Compound	Symmetry	Case	measured	Theory	Remark	Result
orthorhombic Al3Ir	No. 63	(010)-oriented surface, d_slab = 9.5 Å	-	v2-sregTM	-	electronic density of states near the Fermi level (within about 0.2 eV) 0.439 states/eV per atom
rhombohedral SnCaO3	No. 148	rhenium substitutional on tin, on 1 of 8 sublattice sites	undoped SnCaO3 (R-3): band gap 4.4 eV (powder, optical absorption)	r2SCAN+D3(BJ)-ATM	-	theoretical widest gap in the density of states around EF 2.171 eV; theoretical electronic gap between occupied and empty levels 1.340 eV
AuRhFe2	-	film, in (100) orientation,, t_film ≈ 8 Å, surface ∥ parent {110}_tet	-	r²SCAN	-	electronic density of states near the Fermi level (within about 0.2 eV) 0.774 states/eV per atom; electron spin polarization in an energy window around EF -68.88 %; maximum site-projected spin moment 3.271 μB
Ti3Br2Cl4	P1	-	-	r2SCAN+D3(BJ)	doubtful	CBM effective mass 1.16 m₀
monoclinic TiLu2O5	No. 15	neutral oxygen vacancy (site 2 of 3), simulation box of 32 atoms	-	r²SCAN	-	mean outward relaxation of the nearest neighbours around the defect 0.005 Å; max. displacement of host atoms 0.149 Å
InAlGa3P3As2	Cm	-	-	PET-MAD-S 1.6 (machine-learned potential)	-	G_Hill 41.20 GPa; Young's modulus (Voigt–Reuss–Hill average) 103.4 GPa; max. Γ phonon freq. (computed cell) 416.6 cm-1; energy relative to the composition-weighted average of InAl4P3As2 and InGa4P3As2 in their Imm2 forms 3.725 meV atom⁻¹; Poisson's ratio (Voigt–Reuss–Hill average) 0.255; empirically estimated Vickers hardness 6.221 GPa
Sc2TiMnSi2	P-4m2	-	-	PBEsol+DMFT	-	largest paramagnetic-state d-shell local moment at long times 0.939 μB; largest instantaneous d-electron local moment 2.206 μB
tetragonal Ni4Co2FeMn	No. 123	silver substitutional on cobalt (next to 4 Mn and 8 Ni), on 1 of 8 sublattice sites	-	PET-OMat-S (machine-learned potential)	-	substitutional energy 0.77 eV
tetragonal NiSc2Mg	No. 123	(110)-oriented surface, d_slab = 9.0 Å	-	GGA-PBEsol	-	electronic density of states near the Fermi level (within about 0.2 eV) 0.951 states/eV per atom
orthorhombic Ir2Cr	No. 63	(001)-oriented surface, d_slab = 6.4 Å	-	HSE12	-	electronic density of states near the Fermi level (within about 0.2 eV) 0.493 states/eV per atom
triclinic AlAg2AsS4	No. 1	neutral sulfur vacancy (site 2 of 4), simulation box of 32 atoms	-	BEEF-vdW	-	theoretical widest gap in the density of states around EF 1.299 eV; theoretical electronic gap between occupied and empty levels 1.299 eV
monoclinic SnIr6Sc5	No. 12	niobium substitutional on scandium (site 2 of 3), on 1 of 10 sublattice sites	-	r²SCAN	-	lattice parameter a 8.174 Å; unit cell dimension b 13.17 Å; lattice parameter c 4.395 Å; ⟨d⟩ from the doped site to its 14 NNs 2.953 Å; relative change in volume per atom 0.145 %